[LDA] gallium antimonide(110), 4.3 Å film: ionization energy = 4.9 eV [lab value: ionisation energy 4.91 eV ((110) face)]
[PBE] InGaAl₂N₄(100) in I4̄, 9.2 Å film: average nearest-neighbor distance = 1.885 Å, film thickness t from the outermost nuclear positions = 8.392 Å, minimum nearest-neighbour distance = 1.489 Å
[LDA] ScInGa₃AlN₆ in Cm (remark: doubtful: it includes the strain energy of another functional's geometry): E_form = -0.9 eV/atom
[rev-vdW-DF2] orthorhombic GeS in Pnma, sheet, 3 layers: effective mass of electrons = 1.51 m0
[PBE] barium hydride(001) in Pnma, 15.5 Å film: ionization energy = 3.7 eV
[PET-OMat-S (machine-learned potential)] PtSeS, ultrathin sheet (remark: doubtful: the cell and its end members may not have kept one structure): mixing energy relative to isostructural PtS₂ and PtSe₂ sheets = 8.455 meV/atom
[r2SCAN+rVV10] AsI3 in R-3: volume per atom = 38 Å³ per atom [lab value: volume 40.19 Å³/atom (diffraction)]
[revPBE+D3(BJ)] InGaAlN₃(100) in P2₁, 14.7 Å film: CBM depth below vacuum = 3.6 eV
[PBEsol+D3(BJ)] AlIn₂GaAs₃P in Cm: calculated energy gap = 0.6 eV
[PBEsol] Ta₂Nb₄AsP₅ in Cm, neutral As_{P} (site 2 of 5), 36-atom cell, from the pure elements: defect formation enthalpy ΔHf = 0.8 eV
[PBE] BaSr₃In₂Ta₂O₁₂ in I4mm (remark: doubtful: the cell and its end members may not have kept one structure): mixing energy relative to Ba₂InTaO₆ and Sr₂InTaO₆ in the P4/mmm structure = 0.304 meV/atom
[PET-OMat-S (machine-learned potential)] Ga₂TeSe in R3̄m: volume per atom = 24 Å³ per atom
[PET-OMat-S (machine-learned potential)] SnGeSi₃ in R3m, Sb_{Si} (site 2 of 6), 1 in 18: ΔE_sub = 0.6 eV
[MACE-MPA-0 (machine-learned potential)] In₂Ga₃As₅ in Cm, neutral V_{As} (site 2 of 5), 40-atom cell, from the pure elements: defect formation enthalpy ΔHf = 1.6 eV
[r2SCAN] WMo₂(110) in I4/mmm, 6.7 Å film: average nearest-neighbor distance = 2.665 Å, film thickness t from the outermost nuclear positions = 4.345 Å, minimum nearest-neighbour distance = 2.650 Å
[revPBE] TaNiAl₂(100) in I4̄m2, 3.8 Å film (remark: doubtful: it includes the strain energy of another functional's geometry): surface energy γ = 1.8 J/m²
[r2SCAN] GeGa₂Sb₂Te₇ in P3m1, neutral Te_{Sb} (site 2 of 2), 36-atom cell: DOS within ~0.4 eV of EF = 0.326 states/eV per atom
[PET-MAD-S 1.6 (machine-learned potential)] Hg3S2Te in P3m1, (11-20) surface, 4.4 Å film: surface energy γ = 0.1 J/m²
[PBEsol] cubic dititanium carbide, neutral V_{C}, 24-atom cell, C-rich: defect formation enthalpy ΔHf = 3.1 eV
[PBEsol] Ta₂WCN₂ in Pm: DOS within ~0.4 eV of EF = 0.105 states/eV per atom
[PBE] antifluorite magnesium germanide, neutral Geᵢ, 24-atom cell, Mg-rich (remark: doubtful: it includes the strain energy of another functional's geometry): defect formation enthalpy ΔHf = 2.4 eV
[optB86b-vdW] Ti₂TaAl₃(110) in Pmmm, 6.9 Å film (remark: doubtful: it includes the strain energy of another functional's geometry): surface energy γ = 2.0 J/m²
[PBEsol] tantalum(V) oxide in Pmmn: calculated direct band gap = 2.863 eV [lab value: Ta2O5 (Amm2): band gap 4.0 eV (powder, diffuse reflectance)]
[r2SCAN] NiW in P4/mmm, (110) surface, 5.6 Å film: surface energy γ = 3.1 J/m²
[PBE] CdSb₄(010) in P2₁/c, 12.1 Å film (remark: doubtful: the gap is so narrow that the bands may be crossed or inverted): calculated direct band gap = 0.310 eV
[PBE] CaMg2Bi2 in P-3m1, (0001) surface, 22.8 Å film: CBM depth below vacuum = 3.3 eV
[PBE] CoFe, slab model of the (110) surface, about 10 Å thick, with Pd for the outermost Fe: DOS within ~0.2 eV of EF = 0.855 states/eV per atom, spin polarisation near the Fermi level = -60.34 %, largest on-site spin moment = 2.686 Bohr magnetons
[r2SCAN+D3(BJ)] NbTiS4 in P-6m2, neutral Ti-on-Nb antisite, 24-atom cell: DOS within ~0.4 eV of EF = 0.406 states/eV per atom
[rVV10] cadmium(II) chloride in R3̄m, ultrathin sheet, 3 layers: calculated energy gap = 3.3 eV [lab value: bulk CdCl2 (R-3m): band gap 6.4 eV (single crystal, near-normal-incidence reflectance)]
[PBE] ScVC₂(112̄0) in R3̄m, 9.2 Å film: average nearest-neighbor distance = 2.014 Å, film thickness t from the outermost nuclear positions = 7.845 Å, minimum nearest-neighbour distance = 1.895 Å
[PBE] SnGeSi₆O₁₆ in C2: effective mass of electrons = 0.87 m0
[PBE] beta-iron monoboride(001), 4.0 Å film: work function Φ = 4.7 eV [lab value: FeB (Pnma): work function 3.6 eV]